Calculated properties

CdHgZn3Te5 (R3m)
functional: PBEsol
remark: doubtful
mean κ_lat (T = 300 K): 2.589 W/(m K)
mean κ_lat of the monoisotopic crystal at T = 300 K: 2.630 W/(m K)

Sr2SSe (R3m)
functional: PET-MAD-S 1.6 (machine-learned potential)
mean κ_lat (T = 300 K): 4.687 W/(m K)
lattice thermal conductivity perpendicular to the c axis at 300 K: 4.785 W/(m K)
lattice contribution to the c-axis thermal conductivity at 300 K: 4.492 W/(m K)
mean κ_lat of the monoisotopic crystal at T = 300 K: 4.764 W/(m K)

B3As2Sb (I-4m2), sheared by +4.5% between the [001] and [110] axes
functional: PET-OMAD-S (machine-learned potential)
mean κ_lat (T = 300 K): 202.2 W/(m K)
lattice thermal conductivity perpendicular to the c axis at 300 K: 239.8 W/(m K)
mean κ_lat of the monoisotopic crystal at T = 300 K: 225.4 W/(m K)

Cd4TeSe3 (P-43m)
functional: PBEsol
mean κ_lat (T = 300 K): 5.206 W/(m K)
mean κ_lat of the monoisotopic crystal at T = 300 K: 5.287 W/(m K)

InVO4 (Cmcm)
functional: PET-OMAD-S (machine-learned potential)
mean κ_lat (T = 300 K): 9.955 W/(m K)
mean κ_lat of the monoisotopic crystal at T = 300 K: 9.967 W/(m K)

AlSb, at 1 GPa
functional: r2SCAN
mean κ_lat (T = 300 K): 59.56 W/(m K)
mean κ_lat of the monoisotopic crystal at T = 300 K: 61.96 W/(m K)
experiment: AlSb (F-43m) at ambient pressure: thermal conductivity 0.56 W/(cm K)

Cd2ZnSe3 (I-4m2)
functional: PET-OMat-S+D3(BJ) (machine-learned potential)
mean κ_lat (T = 300 K): 4.951 W/(m K)
lattice thermal conductivity perpendicular to the c axis at 300 K: 5.444 W/(m K)
mean κ_lat of the monoisotopic crystal at T = 300 K: 5.052 W/(m K)
experiment: Cd2ZnSe3 (alloy, P63mc): thermal conductivity 2.449 W/(m K) (295 K, photopyroelectric diffusivity and effusivity)

MgZn2Te3 (P3m1)
functional: PET-OMAD-S (machine-learned potential)
mean κ_lat (T = 300 K): 10.28 W/(m K)
lattice thermal conductivity perpendicular to the c axis at 300 K: 10.63 W/(m K)
lattice contribution to the c-axis thermal conductivity at 300 K: 9.561 W/(m K)
mean κ_lat of the monoisotopic crystal at T = 300 K: 10.57 W/(m K)

MgTe (Fm-3m)
functional: PBEsol
mean κ_lat (T = 300 K): 5.924 W/(m K)
mean κ_lat of the monoisotopic crystal at T = 300 K: 6.053 W/(m K)

LiTaRuSn (F-43m)
functional: r2SCAN
mean κ_lat (T = 300 K): 18.45 W/(m K)
mean κ_lat of the monoisotopic crystal at T = 300 K: 19.64 W/(m K)

Mg2ZnO3 (Immm), at 4 GPa
functional: r2SCAN
mean κ_lat (T = 300 K): 23.53 W/(m K)
mean κ_lat of the monoisotopic crystal at T = 300 K: 24.27 W/(m K)

ferroelectric orthorhombic HfO2, at 5 GPa
functional: PET-OMAD-S+D3(BJ) (machine-learned potential)
mean κ_lat (T = 300 K): 13.77 W/(m K)
mean κ_lat of the monoisotopic crystal at T = 300 K: 13.82 W/(m K)
experiment: HfO2 (phase not stated) at ambient pressure: thermal conductivity 1.14 W/(m K) (298 to 698 K)

BN (P-6m2), at 4.5 GPa
functional: r2SCAN+rVV10
remark: doubtful: two programs disagree under rev-vdW-DF2
mean κ_lat (T = 300 K): 332.4 W/(m K)
lattice thermal conductivity perpendicular to the c axis at 300 K: 488.1 W/(m K)
mean κ_lat of the monoisotopic crystal at T = 300 K: 398.5 W/(m K)
experiment: BN (hexagonal) at ambient pressure: thermal conductivity 3.9 W/(cm K) (polycrystal, in the basal plane, 298 K, compression-annealed pyrolytic, 2.18 g/cm3, 2 deg mosaic spread, steady-state heat flow); BN (zincblende, F-43m) at ambient pressure: thermal conductivity 760 W/(m K) (298 K)

wurtzite ZnS (P63mc), at 4 GPa
functional: r2SCAN
mean κ_lat (T = 300 K): 44.73 W/(m K)
lattice thermal conductivity perpendicular to the c axis at 300 K: 44.79 W/(m K)
lattice contribution to the c-axis thermal conductivity at 300 K: 44.61 W/(m K)
mean κ_lat of the monoisotopic crystal at T = 300 K: 52.09 W/(m K)
experiment: ZnS (F-43m) at ambient pressure: thermal conductivity 27 W/(m K) (300 K); ZnS (wurtzite, P63mc) at ambient pressure: thermal conductivity 27 W/(m K) (in the basal plane); ZnS (zincblende, F-43m) at ambient pressure: thermal conductivity 0.264 W/(cm K) (273 K)

Mg7ZnO8 (Pmmm)
functional: PET-MAD-S 1.6 (machine-learned potential)
mean κ_lat (T = 300 K): 19.45 W/(m K)
mean κ_lat of the monoisotopic crystal at T = 300 K: 20.50 W/(m K)

spinel Sc2CdSe4
functional: PET-MAD-S 1.6 (machine-learned potential)
mean κ_lat (T = 300 K): 5.186 W/(m K)
mean κ_lat of the monoisotopic crystal at T = 300 K: 5.253 W/(m K)